DFT results

| crystal | space group | functional | result | experimental value |
|---|---|---|---|---|
| cesium silver lead bromide (CsAgPb₂Br₆) | R3 | r²SCAN+rVV10 | per-atom electron population of the occupied Pb(6p) states 1.4; per-atom electron population of the occupied Br(4p) states 5.5; occupied Br 4p band center relative to the valence band maximum -2.00 eV | - |
| potassium calcium tantalum oxide (K₂CaTa₂O₇) | I4/mmm | r2SCAN | calculated min. direct gap (incl. SOC) 3.00 eV | - |
| HfTiPd2Cu2In2 | P-4m2 | r2SCAN | EFG tensor eigenvalue Vzz for Hf -1.18 ×10²¹ V/m²; electric field gradient asymmetry η at the hafnium nucleus 0.00; magnitude of e²qQ/h at the Hf site 95.8 MHz; frequency of the uppermost Hf NQR line 20.5 MHz; EFG tensor eigenvalue Vzz for Ti 0.53 ×10²¹ V/m²; electric field gradient asymmetry η at the titanium nucleus 0.00 | - |
| Y2In3Ga3 | Pmmm | r2SCAN | Y-4d N(EF) per eV per Y atom 0.51; In-5s N(EF) per eV per In atom 0.082; In-5p N(EF) per eV per In atom 0.24; Ga-4s N(EF) per eV per Ga atom 0.11; Ga-4p N(EF) per eV per Ga atom 0.26 | - |
| helvite (Be₃Mn₄Si₃O₁₂S) | - | r²SCAN+U | net magnetization 0.00 μB per atom | - |
| lead thulium indium bromide (PbTmInBr₆) | P3̄1c | r²SCAN+rVV10 | in-plane (ab) electron effective mass 0.90 m₀; conduction-band effective mass along c 1.6 m₀ | - |
| Pd₅Au₄Al₄ intermetallic | I4/m | r2SCAN | N(EF) 0.27 per eV per atom | - |
| W₂CrMn₃ intermetallic | R3̄m | r2SCAN | magnitude of the spin contribution to the chromium magnetic moment in the presence of SOC 1.54 μB; magnitude of the spin contribution to the manganese magnetic moment in the presence of SOC 2.19 μB; total spin moment (SOC included) 4.98 μB per formula unit | - |
| cubic YOF | F4̄3m | r²SCAN shifted to the HSE06 gap | direct absorption edge (α = 10 μm⁻¹) 7.61 eV; α_dir(589 nm) 0.00 per μm; ideal solar cell efficiency η (thickness L = 0.5 μm, direct absorption) 0.0 % | - |
| NH₄Y(C₂O₄)(SO₄)·H₂O | P2₁/c | r²SCAN+rVV10 | per-atom electron population of the occupied C(2p) states 1.8; occupied C 2p band center relative to the valence band maximum -6.34 eV; per-atom electron population of the occupied S(3p) states 1.2; occupied S 3p band center relative to the valence band maximum -5.87 eV; per-atom electron population of the occupied O(2p) states 4.8; occupied O 2p band center relative to the valence band maximum -3.00 eV | - |
| yttrium chromium gallium carbide (Y₂Cr₄Ga₃C₃) | C2/c | r2SCAN | compression modulus 128 GPa | - |
| Ti₄AuPN₂ | P6̄m2 | r2SCAN | Fermi-level density of states g(EF) in the presence of SOC 0.29 per eV per atom | - |
| vanadium tungsten boride (V₂WB₆) | P6/mmm | r2SCAN | N(EF) 0.38 per eV per atom | - |
| SrMg₄Au₂ intermetallic | P4₂/mnm | r2SCAN | per-atom electron population of the occupied Au(5d) states 9.8; occupied Au 5d band centre relative to EF -5.01 eV | - |
| CaNi2Sn | P63/mmc | r2SCAN | formation enthalpy -0.33 eV/atom | - |
| Hf₂Pt₃ intermetallic | Cmcm | r2SCAN | average Bader volume of Hf 12.3 Å^3; average Bader volume of Pt 21.1 Å^3 | - |
| Tl2BeF4 | Pnma | r2SCAN | per-atom electron population of the occupied Tl(6s) states 1.8; occupied Tl 6s band center relative to the valence band maximum -1.66 eV; per-atom electron population of the occupied Tl(6p) states 0.4; occupied Tl 6p band center relative to the valence band maximum -3.00 eV; per-atom electron population of the occupied F(2p) states 5.6; occupied F 2p band center relative to the valence band maximum -2.61 eV | - |
| hafnium oxide (HfO₂) | C2/m | r2SCAN | B/G ratio 3.30; longitudinal speed of sound 5.66 km/s; transverse speed of sound 2.63 km/s; mean sound velocity vm 2.96 km/s; TD 361 K; minimum lattice thermal conductivity 1.0 W/mK | HfO2 (P21/c): Debye temperature = 484 K (polycrystal, from elastic constants, from sonic-resonance elastic moduli) |
| Ti₅Ga intermetallic | P6̄2m | r2SCAN | colour parameter L* 80; CIELAB a* 2; b* coordinate in CIELAB colour space 0.00; C* 2 | - |
| RbTc(PO₄)₂ | C2/m | HSE06 | calculated bandgap 0.36 eV | - |
| LaFe2Br8 | Cm | r²SCAN+U+rVV10 | VB1–VB2 splitting in the spin channel of the VBM 0.22 eV | - |
| strontium copper gold antimonide (Sr₂CuAu₃Sb₄) | P4̄m2 | r²SCAN+rVV10 | EFG tensor eigenvalue Vzz for Sr 1.42 ×10²¹ V/m²; electric field gradient asymmetry η at the strontium nucleus 0.09; magnitude of e²qQ/h at the Sr site 10.5 MHz; frequency of the uppermost Sr NQR line 1.75 MHz; EFG tensor eigenvalue Vzz for Cu -1.11 ×10²¹ V/m²; electric field gradient asymmetry η at the copper nucleus 0.00 | - |
| ErCrO4(OH) | P21/c | r2SCAN | n-type DOS effective mass 12 m₀; Nc at 300 K 1e+21 per cm³; splitting between the lowest and second-lowest conduction bands 0.00 eV; effective mass of holes 4.3 m₀; DOS effective mass m*_DOS (holes) 4.3 m₀; Nv at 300 K 2.3e+20 per cm³ | - |
| Ho3Ni6Si2 | Im-3m | r2SCAN | Ho-5d N(EF) per eV per Ho atom 0.18; Ni-3d N(EF) per eV per Ni atom 0.25; Si-3p N(EF) per eV per Si atom 0.25 | - |